* rhombohedral antimony (No. 166), +2% isotropic strain within the (0001) plane: PBEsol (remark: without LO-TO splitting) highest optical phonon frequency at Γ 130 1/cm; vs experimental value: Sb (R-3m): highest zone-centre phonon = 150 cm⁻¹ (at room temperature, by Raman spectroscopy, on crystalline antimony of 99.999% purity)
* B$_{4}$CoFe$_{3}$ (No. 44): PBEsol formation energy from the elements -0.45 eV per atom
* ordered Sn$_{0.5}$Ge$_{0.5}$Se (No. 26): rVV10 average volume per atom 26.9 Å³/atom
* Ir$_{2}$Ni (No. 71): PBEsol average volume per atom 12.9 Å³/atom
* ordered Mg$_{0.25}$Cd$_{0.75}$S$_{0.5}$Se$_{0.5}$ (No. 8), -3% isotropic strain within the (001) plane: PBEsol maximum distance from S to its first-shell neighbors 2.556 Å, (001) out-of-plane strain 3.821 %
* ordered Cd$_{0.5}$Zn$_{0.5}$S$_{0.5}$Se$_{0.5}$ (No. 25), +2.25% isotropic strain within the (100) plane: Stillinger-Weber (force field) lowest ω$_{opt}$(Γ) (< 0 if imaginary) 126.5 1/cm
* CuH$_{6}$Pb$_{2}$ (No. 139): r2SCAN average volume per atom 10.9 Å³/atom
* CdSiTi$_{2}$ (No. 47): PBE near-Fermi-level density of states (DOS, window half-width ≈ 0.2 eV) 0.902 states/eV per atom, mean magnitude of the group velocity on the Fermi surface 2.430 10⁵ m/s
* rhombohedral germanium selenide, +2% isotropic strain within the (0001) plane: rSCAN (remark: doubtful: it relaxed to a cell whose proportions differ from the given one's by over 8%) calculated bandgap energy 0.70 eV; vs experimental value: unstrained GeSe (Pnma): band gap = 1.0 eV (single crystal, optical absorption)
* N$_{8}$Pb$_{3}$Si$_{3}$ (No. 174): PET-OMAD-S (machine-learned potential) formation energy from the elements 0.03 eV per atom
* ScAlO$_{3}$ (scandium aluminate) (No. 167): PBE0 calculated minimum direct energy gap 6.548 eV
* F$_{3}$LiMn (No. 198): PW91 (remark: not the ground state) maximum spin magnetic moment on a single atom 4.465 Bohr magnetons